When orthorhombic cadmium zinc oxide (CdZn2O3) (space group Imm2, No. 44) ((100) biaxial strain, ε = -0.75%) is calculated with GGA-PBE, the volume is 13.7 Å³ per atom.
We ran GGA-PBE on Lu4InNbO10 (space group Cc) (remark: doubtful) and found that its hole mass (harmonic mean over directions) is 7.754 m_e.
When CuPt-ordered InGaSb2 (space group R3m) is calculated with GGA-PBE, the lattice constant a is 4.545 Å, the lattice constant c is 22.32 Å, the density is 5.343 g/cm³ and the mean distance to the nearest neighbour is 2.740 Å.
When anatase-type SnO2 is calculated with GGA-PBEsol, the lowest optical phonon at the zone centre (negative if imaginary) is 144.7 cm⁻¹.
When HgSiBi2 (space group P3m1) is calculated with GGA-PBEsol, the density of states within about 0.2 eV of the Fermi level is 0.514 states/eV per atom and the mean Fermi velocity is 4.558 10⁵ m/s.
When hexagonal SiPb (space group P6_3/mmc, No. 194) is calculated with GGA-PBE (remark: doubtful), the mean Fermi velocity is 8.656 10⁵ m/s.
We ran r2SCAN meta-GGA on L12 NiAu3 (remark: without LO-TO splitting) and found that its highest zone-center phonon is 167 cm⁻¹.
When PtCu3As2 (space group P-4m2) (+1.5% shear strain between [001] and [110]) is calculated with MACE-MPA-0 (machine-learned potential), the energy relative to the unstrained cell is 0.021 meV/atom and the shear stress is 0.028 GPa.
When Li6S2HBr (space group C2) is calculated with GGA-PBEsol, the volume is 17.1 Å³ per atom.
When trigonal ordered Si0.5Ge0.25Sn0.25 (space group P3m1, No. 156) (uniaxial [0001] strain of +1%) is calculated with GFN1-xTB (tight binding), the energy relative to the unstrained cell is 0.914 meV/atom and the uniaxial stress, positive in tension is 1.130 GPa.
When orthorhombic titanium vanadium oxide (Ti5VO10) (space group Amm2, No. 38) is calculated with r2SCAN meta-GGA, the density of states within about 0.4 eV of the Fermi level is 0.413 states/eV per atom, the spin polarisation near the Fermi level is 91.31 % and the largest spin moment on one atom is 1.768 μB.
When trigonal ZnSiPAs (space group P3m1, No. 156) is calculated with PBE+D3, the formation energy is -0.19 eV per atom.
We ran HSE06@PBE on tetragonal GaBAs2 (space group P-4m2, No. 115) and found that its calculated band gap is 1.01 eV.
We ran PET-OMat-S (machine-learned potential) on monoclinic Ga5SbP4As2 (space group Cm, No. 8) (remark: without LO-TO splitting) and found that its highest zone-center phonon is 352 cm⁻¹.
When a two-dimensional structure of Al2TeI2 is calculated with PW91, the density of states within about 0.2 eV of the Fermi level is 0.321 states/eV per atom.
We ran GGA-PBEsol on MnFePd3Ni3 (space group Amm2) (+3% biaxial strain in the (001) plane) and found that its volume is 12.8 Å³ per atom.
We ran GGA-PBEsol on rhombohedral ordered Ba0.5Sr0.5TiO3 (space group R3m, No. 160) and found that its lattice constant a is 5.584 Å, its lattice constant c is 13.71 Å, its density is 5.605 g/cm³, its mean distance to the nearest neighbour is 2.063 Å, its shortest distance from Ba to its first shell of neighbours is 2.749 Å and its longest distance from Ba to its first shell of neighbours is 2.845 Å.
We ran GGA-PBE on Hf3ZrO8 (space group I-42m) and found that its volume is 11.3 Å³ per atom.
When hexagonal Si3P4 (space group P6_3/m, No. 176) is calculated with optB88-vdW, the calculated band gap is 0.00 eV.
When Co3NiCu4 (space group C2) (-1% biaxial strain in the (100) plane) is calculated with EAM (force field), the energy relative to the unstrained cell is 2.355 meV/atom and the mean in-plane stress, positive in tension is -3.428 GPa.
When beta-AgI (space group P6_3mc, No. 186) is calculated with DFT-LDA, the shear modulus (Hill average) is 5.37 GPa, the Young's modulus (Hill average) is 15.44 GPa, the elastic constant C11 is 47.86 GPa, the elastic constant C12 is 38.03 GPa and the elastic constant C13 is 35.43 GPa. Measurements on it find a shear modulus of 4.4 GPa (β), a Young's modulus of 12 GPa (β), a C11 of 29.3 GPa (wurtzite, 298 K), a C12 of 21.3 GPa (wurtzite, 298 K) and a C13 of 19.6 GPa (wurtzite, 298 K).
We ran r2SCAN meta-GGA on TaPbSe2 (space group P-6m2) (at 2 GPa) and found that its calculated band gap is 0.00 eV. As measured, TaPbSe2 (P-6m2) at ambient pressure has a band gap of 0 eV (a metal, no gap).
We ran MACE-MPA-0 (machine-learned potential) on TiWAl2 (space group Cmmm) and found that its lowest optical phonon at the zone centre (negative if imaginary) is 99.90 cm⁻¹.
When tetragonal barium hafnium zirconium oxide (Ba3HfZr2O9) (space group P4/mmm, No. 123) is calculated with GGA-PBE, the density is 6.732 g/cm³, the mean distance to the nearest neighbour is 2.283 Å, the lattice constant a is 4.224 Å, the lattice constant c is 12.68 Å and the mean distance from the Zr site to its 5 nearest neighbours is 2.114 Å.
We ran GGA-PBE on diamond cubic Si and found that its shear modulus (Hill average) is 62.31 GPa, its Young's modulus (Hill average) is 151.5 GPa, its elastic constant C11 is 152.8 GPa, its elastic constant C12 is 56.72 GPa and its elastic constant C44 is 74.14 GPa. Experiment gives Si (Fd-3m) a shear modulus of 63.7 GPa (diamond cubic, 300 K, square root of c44(c11-c12)/2 from single-crystal constants), a Young's modulus of 162 GPa, a C11 of 165.8 GPa (single crystal, 300 K), a C12 of 63.9 GPa (diamond, 300 K) and a C44 of 80 GPa (cubic, single crystal, 298 K, adiabatic).
We ran MACE-MPA-0 (machine-learned potential) on rhombohedral tantalum hafnium silicide (TaHfSi2) (space group R-3m, No. 166) and found that its lowest optical phonon at the zone centre (negative if imaginary) is 98.42 cm⁻¹.
When β-Si3N4 (P63 starting geometry) is calculated with PET-MAD-S 1.6+D3(BJ) (machine-learned potential), the volume is 10.3 Å³ per atom. In experiments on Si3N4 (P63/m), the volume is 10.40 Å³/atom (295 K, diffraction).
We ran GGA-PBEsol on L12 Ni3Fe and found that its elastic constant C12 is 177.8 GPa, its elastic constant C44 is 145.8 GPa, its largest spin moment on one atom is 2.832 μB, its Poisson's ratio (Hill average) is 0.292, its longitudinal speed of sound in a polycrystal is 6.358 km/s and its transverse speed of sound in a polycrystal is 3.445 km/s. In the lab, Ni3Fe (Pm-3m) shows a C12 of 148 GPa (298 K), a C44 of 124 GPa (298 K) and an ordered moment of 2.97 μB (for Fe, neutron diffraction).
We ran GGA-PBE on tetragonal ordered PbZr0.5Ti0.5O3 (space group I4/m, No. 87) and found that its volume is 13.5 Å³ per atom.
We ran GGA-PBEsol on cubic intermetallic SrTl (space group Pm-3m, No. 221) ((001) biaxial strain, ε = +1.2%) and found that its density is 7.326 g/cm³, its mean distance to the nearest neighbour is 3.503 Å, its shortest distance from Tl to its first shell of neighbours is 3.503 Å, its longest distance from Tl to its first shell of neighbours is 3.503 Å and its strain normal to the (001) plane is -0.818 %.
When tetragonal copper zinc hafnium selenide (Cu2ZnHfSe4) (space group I-4, No. 82) is calculated with WC, the electron effective mass is 0.51 electron masses.
We ran DFT-LDA on orthorhombic NbWCN (space group Fdd2, No. 43) and found that its density of states within about 0.4 eV of the Fermi level is 0.138 states/eV per atom and its energy relative to the Cm order is 0.240 meV/atom.